{"compound": "C4Hf5Mo", "space_group": "P-3m1", "method": "DFT-PBEsol", "mass density [g/cm^3]": 11.97, "average distance from each atom to its closest neighbor [Å]": 2.201, "a [Å]": 3.225, "unit-cell edge length c [Å]": 15.96, "⟨d⟩ from the Mo site to its 6 NNs [Å]": 2.241}
{"compound": "Y2Mn2O7", "space_group": "Fd-3m", "system": "spins alternating (001) planes", "method": "DFT-PBEsol", "atomic volume [Å3/atom]": 11, "lab value": "Y2Mn2O7 (Fd-3m): volume 11.06 Å³/atom (298 K, diffraction)"}
{"compound": "Sr3Co2O5Cl2", "space_group": "I4/mmm", "system": "+1% biaxial strain in the (001) plane", "method": "DFT-PBEsol", "remark": "doubtful", "maximum local spin moment [μB]": 1.326}
{"compound": "NiRu", "space_group": "P4/mmm", "system": "cell parameters taken from NiFe", "method": "CHGNet 0.3.0 (machine-learned potential)", "min. optical phonon freq. at Γ (imag. as negative) [cm⁻¹]": 165.6}
{"compound": "rock-salt YP", "space_group": "Fm-3m", "method": "PET-OMAD-S (machine-learned potential)", "ΔE_f [eV atom⁻¹]": -1.7, "lab value": "formation enthalpy -73.7 kcal/mol (NaCl type)"}
{"compound": "AuNiIn", "space_group": "P63/mmc", "method": "RPBE", "density of electronic states g(E) within roughly 0.2 eV on either side of the Fermi level [states/eV per atom]": 0.447}
{"compound": "AlAs6Y5", "space_group": "P-6m2", "method": "DFT-r2SCAN", "remark": "doubtful: it includes the strain energy of another functional's geometry", "ΔE_f [eV atom⁻¹]": -1.3}
{"compound": "Ga2SeTe", "space_group": "P3m1", "method": "MACE-MPA-0+D3(BJ) (machine-learned potential)", "remark": "without LO-TO splitting", "maximum zone-center phonon frequency (no LO-TO splitting) [cm⁻¹]": 265}
{"compound": "AlBiGa2O6", "space_group": "Cm", "method": "DFT (LDA)", "theoretical electronic band gap [eV]": 2.0}
{"compound": "CN2Ti3", "space_group": "Immm", "method": "SCAN", "remark": "doubtful: it includes the strain energy of another functional's geometry", "ΔE_f [eV atom⁻¹]": -1.7}
{"compound": "AlGaSb2", "space_group": "Pmc21", "method": "PBE+D3", "hole effective mass (harmonic mean over directions) [mₑ]": 0.118}
{"compound": "CGePb4", "space_group": "P3m1", "method": "DFT-PBEsol", "atomic volume [Å3/atom]": 26}
{"compound": "EuLiPb", "space_group": "P63mc", "method": "PBE+U", "maximum local spin moment [μB]": 6.770}
{"compound": "GeNiPtSi", "space_group": "P21/m", "system": "-1.5% axial strain in the [010] direction", "method": "AM05", "atomic volume [Å3/atom]": 14}
{"compound": "cubic perovskite Br3CaCs", "system": "at 3 gigapascals", "method": "DFT-HSE06", "theoretical electronic band gap [eV]": 5.8}
{"compound": "nitratine (NNaO3)", "space_group": "R-3c", "system": "ε_biax = -2.4% in the (0001) plane", "method": "PET-OMAD-S (machine-learned potential)", "atomic volume [Å3/atom]": 12, "lab value": "unstrained NNaO3 (R-3c): volume 12.69 Å³/atom (diffraction)"}
{"compound": "K2Te", "space_group": "Fm-3m", "system": "at 3 GPa", "method": "DFT-PBEsol", "atomic volume [Å3/atom]": 38, "lab value": "K2Te (Fm-3m) at ambient pressure: volume 45.15 Å³/atom (diffraction)"}
{"compound": "AlAsGaSb", "space_group": "R3m", "system": "ε_biax = +3% in the (0001) plane", "method": "PBE+D3(BJ)", "remark": "doubtful: it includes the strain energy of another functional's geometry", "strain energy E_s [meV atom⁻¹]": 12.15}
{"compound": "BaPbZr2O6", "space_group": "P4/mmm", "method": "DFT (LDA)", "remark": "doubtful", "hole effective mass (harmonic mean over directions) [mₑ]": 1.488}
{"compound": "AsGa4Sb3", "space_group": "Amm2", "system": "Amm2 atomic arrangement with 42% mixed pairs", "method": "vdW-DF", "remark": "doubtful: it includes the strain energy of another functional's geometry", "ΔE_f [eV atom⁻¹]": -0.2}
{"compound": "LiPSe2", "space_group": "Cc", "system": "ε_biax = +1.6% in the (100) plane", "method": "DFT-PBE", "atomic volume [Å3/atom]": 23}
{"compound": "N2OSiSn", "space_group": "Cc", "method": "DFT-PBEsol", "mass density [g/cm^3]": 4.254, "average distance from each atom to its closest neighbor [Å]": 1.739, "a [Å]": 9.610, "b [Å]": 5.949, "unit-cell edge length c [Å]": 5.215, "angle between the a and c axes of the conventional cell [°]": 92.12}
{"compound": "Re5FeSn2", "space_group": "Amm2", "system": "at 15 GPa", "method": "DFT-r2SCAN", "density of electronic states g(E) within roughly 0.2 eV on either side of the Fermi level [states/eV per atom]": 0.766, "spin polarization near E_F [%]": -8.99, "maximum local spin moment [μB]": 2.432}
{"compound": "CdO4Zn3", "space_group": "Amm2", "method": "DFT-PBE", "remark": "without LO-TO splitting", "maximum zone-center phonon frequency (no LO-TO splitting) [cm⁻¹]": 547}